Simulation summary

CsSc4O2N3 (space group R-3m) / r2SCAN+rVV10 / volume 13.1 Å^3/atom
Ti4C2Bi3 (space group Immm, no. 71) / r2SCAN+rVV10 / enthalpy of formation -0.52 eV/atom
MgZn2TeSe2 (space group I-4m2, no. 119) / r2SCAN+rVV10 / enthalpy of formation -0.91 eV/atom
Zr16Co2As17 (space group R-3m, no. 166) / r2SCAN / shear modulus G 71 GPa / modulus of elasticity 179 GPa
MgNi18In4SnN6 (space group C2/m) / r2SCAN / density 8.58 g/cc / energy relative to competing phases 25 meV per atom / cohesive energy (E_coh) 4.37 eV/atom / DOS(E_F) 0.30 per eV per atom
SrCdPF (space group P4/nmm) / r2SCAN+rVV10 / magnetic moment per atom 0.00 μB per atom
KSc18Te21 (space group P-62m, no. 189) / r2SCAN+rVV10 / volume 28.4 Å^3/atom
ScNi4Sn (space group F-43m, no. 216) / PBEsol / shear modulus G 68 GPa / modulus of elasticity 179 GPa
V7(BO3)8 (space group P1, no. 1) / r2SCAN+U / enthalpy of formation -2.54 eV/atom
Cs2Li2CoO4 (space group P-1, no. 2) / r2SCAN+U / magnetic moment per atom 0.00 μB per atom
KVN2 (space group C2/c, no. 15) / r2SCAN+rVV10 / average surface energy of the equilibrium crystal shape 0.68 J/m² / proportion of the equilibrium particle surface occupied by the dominant facet type 60 % / flatness of the equilibrium crystal shape 3.66 / elongation of the equilibrium morphology 1.22 / ECS sphericity 0.69 / E_f of a 5 nm nanoparticle -0.834 eV/atom
TiAlSi (space group Cmcm, no. 63) / r2SCAN / compression modulus 128 GPa
CaBi6S9 (space group P-31m, no. 162) / r2SCAN+rVV10 / enthalpy of formation -0.57 eV/atom
Pb2Ta2O7 (space group C2/c) / HSE06 / calculated smallest direct band-gap energy E_g,dir 3.30 eV
ScZrSi3Cl (space group Cmcm, no. 63) / r2SCAN / calculated energy band gap 0.00 eV
KLi2TaSi4O12 (space group C2, no. 5), (0 0 1) surface plane / r2SCAN / E_vac − E_VBM 5.13 eV
minium (Pb3O4) / HSE06 / calculated smallest direct band-gap energy E_g,dir 2.23 eV / calculated E_g (with SOC) 2.11 eV / density 8.61 g/cc / energy relative to competing phases -41 meV per atom; vs measured: band gap 2.1 eV (n-type), density 8.92 g/cm³ (minium)
VZn2Al (space group P4/mmm, no. 123) / revTPSS / density 6.39 g/cc / DOS(E_F) 0.31 per eV per atom
BaPtIn2 (space group Cmcm, no. 63) / r2SCAN / enthalpy of formation -0.78 eV/atom
antifluorite Li2Te (space group Fm-3m, no. 225) / optB86b-vdW / volume 22.8 Å^3/atom; vs measured: volume 22.93 Å³/atom (diffraction)
K3BiO (space group P2_1/m, no. 11), (2 0 -1) surface plane / r2SCAN+rVV10 / E_surf 0.27 J/m²
Bi5Ir2O12 (space group C2/m, no. 12) / r2SCAN / shear modulus G 48 GPa / modulus of elasticity 128 GPa
MgMo9Zn7Al18Ge (space group P1, no. 1), (1 0 0) surface plane / r2SCAN / E_surf 1.50 J/m²
Hf4Zr9N14 (space group P-3m1, no. 164) / r2SCAN / volume 12.1 Å^3/atom